DFT results

Calculations on a (101)-oriented surface of Ba1 Cu1 Ga1 (I41md, No. 109) with r²SCAN yield a surface energy of 0.68 J/m2.

Calculations on a (01-1)-oriented surface of Ir15 La16 O48 Sm1 (P-1, No. 2) with r²SCAN yield a surface energy of 1.41 J/m2.

With r2SCAN+rVV10, we obtain for a (013)-oriented surface of thallium tetrachlorozincate (Pnma, No. 62) a surface energy of 0.23 J/m2.

With HSE, we obtain for copper aluminum disulfide (Pmc21, No. 26) a theoretical band gap of 2.97 eV. As measured, CuAlS2 (chalcopyrite, I-42d) has a band gap of 3.49 eV (300 K, direct, electroreflectance).

Calculations on Cu7 Ni5 (Cmmm, No. 65) with r²SCAN yield a density of 9.30 g/cm³, an energy above competing phases of 40 meV/atom, a cohesive energy of 4.17 eV/atom and a states at Fermi level of 0.67 per eV per atom.

With r2SCAN+rVV10, we obtain for As2 Cd1 K4 (R-3m, No. 166) a volume of 37.6 Å³/atom. When it is measured, the volume is 38.42 Å³/atom (diffraction).

With rev-vdW-DF2, we obtain for Cs1 Te2 Zr3 (P4/mmm, No. 123) a magnetic moment of 0.00 μB/atom.

With r²SCAN, we obtain for a (07-72)-oriented surface of Al1 Os1 Ru6 Ti6 (R-3, No. 148) a surface energy of 3.04 J/m2.

With r²SCAN, we obtain for a (101)-oriented surface of Al2 Ca4 Ga1 O10 Sc1 (P21/c, No. 14) a surface energy of 1.49 J/m2.

Calculations on Hf11 Ni1 O24 (P-1, No. 2) with r2SCAN+U yield a volume of 11.4 Å³/atom.

Calculations on Br6 Co1 Zr7 (R-3, No. 148) with r²SCAN yield a shear modulus of 15 GPa and a Young's modulus of 39 GPa.

Calculations on GdMg11Si12O35N (Pm) with r²SCAN yield a density of 4.43 g/cm³, an energy above competing phases of 287 meV/atom and a cohesive energy of 5.82 eV/atom.